crystal, symmetry, functional, result, measured
GdScS3, Pnma, vdW-DF3-opt2, spin magnetic moment of Gd 6.89 μ_B, -
GdMnO3, Pnma, LAK, spin magnetic moment of Gd 6.91 μ_B; spin magnetic moment of Mn 3.33 μ_B, -
GdPd3, Pm-3m, RPBE, spin magnetic moment of Gd 6.95 μ_B, -
Ba3Gd2P4S16, Pbcn, revPBE+D3, spin magnetic moment of Gd 6.89 μ_B, -
GdAs, Fm-3m, r2SCAN+D3, spin magnetic moment of Gd 7.03 μ_B, -
GdRh2Si2, I4/mmm, HSE06, spin magnetic moment of Gd 7.14 μ_B, -
GdB6, Pm-3m, LAK, spin magnetic moment of Gd 7.00 μ_B, "ordered moment = 6.9 μB (for Gd, neutron diffraction)"
huntite-type GdFe3(BO3)4, -, r2SCAN, spin magnetic moment of Gd 6.90 μ_B; spin magnetic moment of Fe 3.95 μ_B, -
Ba2GdNbO6, I4/m, r2SCAN+rVV10, spin magnetic moment of Gd 6.83 μ_B, -
GdAlO3 perovskite, -, LAK, spin magnetic moment of Gd 6.92 μ_B, "ordered moment = 6.1 μB (for Gd, below 0.83 of the Néel temperature, neutron diffraction)"
Gd3Ga5O12 garnet, -, r2SCANh, spin magnetic moment of Gd 6.90 μ_B, -
GdSi, Pnma, optB88-vdW, spin magnetic moment of Gd 7.03 μ_B, -
GdIr2, Fd-3m, RPBE, spin magnetic moment of Gd 6.99 μ_B, -
GdNi, Cmcm, r2SCANh, spin magnetic moment of Gd 7.21 μ_B; spin magnetic moment of Ni 0.24 μ_B, "ordered moment = 0.11 μB (orthorhombic CrB type, for Ni, 25 K, Ni L2)"
GdAg2, I4/mmm, LDA, spin magnetic moment of Gd 6.97 μ_B, -
MgCu2-type GdAl2, -, BEEF-vdW, spin magnetic moment of Gd 7.14 μ_B, -
bixbyite Gd2O3, -, revPBE+D3, spin magnetic moment of Gd 6.79 μ_B, -
Ba2GdInSe5, Cmc21, optB88-vdW, spin magnetic moment of Gd 6.88 μ_B, -
hcp Gd, P63/mmc, revPBE, spin magnetic moment of Gd 7.40 μ_B, "ordered moment = 6.44 μB (single crystal, for Gd, local 4f moment by spin density integration, below saturation at unstated measurement temperature, excludes conduction electron polarization, polarized neutron diffraction)"
GdC2, I4/mmm, HSE06+D3, spin magnetic moment of Gd 6.95 μ_B, -
CsGdZnTe3, Cmcm, rVV10, spin magnetic moment of Gd 6.89 μ_B, -
Gd5Si3, P63/mcm, r2SCAN+D4, spin magnetic moment of Gd 7.32 μ_B, -
GdRh2, Fd-3m, AM05, spin magnetic moment of Gd 6.96 μ_B, -
GdPt2, Fd-3m, r2SCAN, spin magnetic moment of Gd 7.10 μ_B, -
cubic Laves phase GdFe2, -, r2SCAN+D3, spin magnetic moment of Gd 7.60 μ_B; spin magnetic moment of Fe 2.62 μ_B, -
GdRu2, P63/mmc, LDA, spin magnetic moment of Gd 6.95 μ_B; spin magnetic moment of Ru 0.10 μ_B, -
Ba2GdInTe5, Cmc21, vdW-DF3-opt2, spin magnetic moment of Gd 6.90 μ_B, -
GdCd4O(BO3)3, Cm, vdW-DF2, spin magnetic moment of Gd 6.79 μ_B, -
Ca4GdO(BO3)3, Cm, BLYP, spin magnetic moment of Gd 6.78 μ_B, -
Gd4GaSbS9, Aea2, LDA, spin magnetic moment of Gd 6.86 μ_B, -
K3GdF6, P21/c, HSE06+D3, spin magnetic moment of Gd 6.84 μ_B, -
GdPdBi, F-43m, optB86b-vdW, spin magnetic moment of Gd 6.95 μ_B, -